At the DFT (LDA) level, a two-dimensional crystal of Mo2S3Se (remark: doubtful) shows a hole mass (harmonic mean over directions) of 3.566 m_e.

According to HSE06@PBE, O incorporated on the N sublattice (site 2 of 2) in B3C6PN2 in P1, no. 1 (1 of 8 replaced) (remark: doubtful) has a calculated widest gap near the Fermi level of 1.224 eV.

Experimentally, ZrN (Fm-3m) has a volume of 11.99 Å³/atom (diffraction). According to DFT-r2SCAN, B1 zirconium nitride has a volume of 12.1 Å³/atom.

According to PBE+D3, a two-dimensional crystal of Bi2SSe2 in R-3m, no. 166 (2-layer) has an electron affinity of 5.32 eV.

At the PW91 level, a (010)-oriented surface of NbHfN2 in C2/m, no. 12 (7.7-Å-thick slab) shows a density of states within about 0.2 eV of the Fermi level of 0.609 states/eV per atom.

At the DFT-r2SCAN level, a (001)-oriented surface of NiPd2IrGe2 in P-4m2, no. 115 (19.1-Å-thick slab) shows a calculated band gap of 0.00 eV.

At the DFT-PBE level, a (11-20)-oriented surface of GeSiC in P3m1, no. 156 (8.3-Å-thick slab) shows a mean distance to the nearest neighbour of 1.939 Å, a distance between the film's outermost nuclei of 9.215 Å and a shortest distance between two atoms of 1.826 Å.

At the PBE0@PBE level, In2Tl2IClBr2 in P4mm, no. 99 shows a calculated band gap of 2.77 eV.

According to DFT (LDA), a two-dimensional crystal of orthorhombic germanium selenide (1 monolayer) has a cleavage energy of 0.43 J/m2.

According to DFT-PBE, the (001) surface of RhO2 in P42/mnm (7.8 Å film) has a calculated band gap of 0.00 eV.

According to DFT-PBE, a neutral Li interstitial defect in VInC2 in P3m1, no. 156 (cell size N_atoms = 36) (remark: doubtful: the moment doesn't fit the electron count, so bands are partly filled on this k-mesh) has a net spin moment of the cell of 0.556 μB and a largest spin moment on one atom of 0.053 μB.

At the DFT (LDA) level, a neutral Ga vacancy defect in wurtzite gallium nitride (N-rich limit, 36-atom supercell) (remark: doubtful: it includes the strain energy of another functional's geometry) shows a formation energy of 6.87 eV.

According to DFT (LDA), a two-dimensional crystal of CdCl2-type cobalt chloride in R-3m, no. 166 (3-layer) has a cleavage energy of 0.24 J/m2.

At the DFT-r2SCAN level, a two-dimensional crystal of GaInSeTe in P3m1, no. 156 (1 monolayer) (remark: doubtful) shows an ionization potential of 6.17 eV.

Experimentally, bulk InSe (rhombohedral, R3m) has a smallest direct gap of 1.35 eV. According to DFT (LDA), a two-dimensional crystal of 3R-indium monoselenide (1 monolayer) has a calculated smallest direct gap of 1.549 eV.

At the DFT-PBEsol level, Ta substituting for Hf (site 1 of 2) in Ti3Hf2C2N3 in R3m (1 in 8) shows a lattice constant a of 3.095 Å, a lattice constant c of 37.62 Å, a mean distance from the doped site to its 6 nearest neighbours of 2.204 Å and a change in volume per atom of -0.533 %.

According to revPBE+D3(BJ), neutral antisite Te on the Bi sublattice (site 2 of 2) in Bi4PbTe7 in P-3m1, no. 164 (36-site supercell, all Δμ = 0 relative to the elemental phases) (remark: doubtful: it includes the strain energy of another functional's geometry) has a formation energy of 1.45 eV.

At the DFT-PBEsol level, a (110)-oriented surface of α-tin (film thickness: 11.6 Å, termination: H) shows a distance between the film's outermost nuclei other than H of 9.118 Å and a shortest distance between two atoms other than H of 2.800 Å.

According to MS2, a two-dimensional crystal of Ga4TeSeS2 in Cm, no. 8 (1 monolayer) has a hole mass (harmonic mean over directions) of 0.209 m_e.

According to DFT-PBEsol, Ga2InScO6 in R3, no. 146 has an elastic constant C13 of 130.2 GPa, an elastic constant C33 of 276.0 GPa and an elastic constant C44 of 74.26 GPa.

At the SevenNet-0 (machine-learned potential) level, the (001) surface of anatase HfO2 in I41/amd (10.6 Å film) shows a surface energy of 1.26 J/m2.

According to DFT-PBEsol, a (110)-oriented surface of NbTaTiC3 in I4mm, no. 107 (6.7-Å-thick slab) has a density of states within about 0.2 eV of the Fermi level of 0.242 states/eV per atom.

According to HSE06@PBE, a (001)-oriented surface of GeSiO4 in P21/c, no. 14 (7.0-Å-thick slab) has an ionization potential of 8.52 eV.

At the DFT-PBE level, a (100)-oriented surface of NbSiAs in P4/nmm, no. 129 (8.7-Å-thick slab) (remark: doubtful: it includes the strain energy of another functional's geometry) shows a surface energy of 1.89 J/m2.

According to DFT-PBEsol, ZnAl3 in P63/mmc, no. 194 has a volume of 16.0 Å³/atom.

According to PBE+D3(BJ), a sheet of 3R-MoSSe in R3m (1 layer) has a mean distance to the nearest neighbour of 2.447 Å, a height between the outermost atoms of 3.245 Å and a lattice constant a of 3.216 Å.

Measurements on ZnLi (Fd-3m) find a volume of 15.14 Å³/atom (diffraction). At the PET-OMAD-S (machine-learned potential) level, ZnLi in Fd-3m, no. 227 shows a volume of 13.9 Å³/atom.

At the DFT (LDA) level, Ga substituting for Ge in a sheet of GeSc2Te4 (1 in 4) (remark: doubtful) shows a net spin moment of the cell of 0.000 μB and a largest spin moment on one atom of 0.000 μB.

According to DFT (LDA), CuAuSn in I4/mmm has a volume of 17.3 Å³/atom.

According to DFT-r2SCAN, a (110)-oriented surface of In4Au in Ccce, no. 68 (5.6-Å-thick slab) has a work function of 4.13 eV.

According to DFT-PBE, ZnGe2O5 in Cmcm, no. 63 (remark: doubtful) has a hole mass (harmonic mean over directions) of 1.302 m_e.

According to PET-OMat-S (machine-learned potential), L12 Fe3Ga in Pm-3m has a formation energy of -0.12 eV/atom.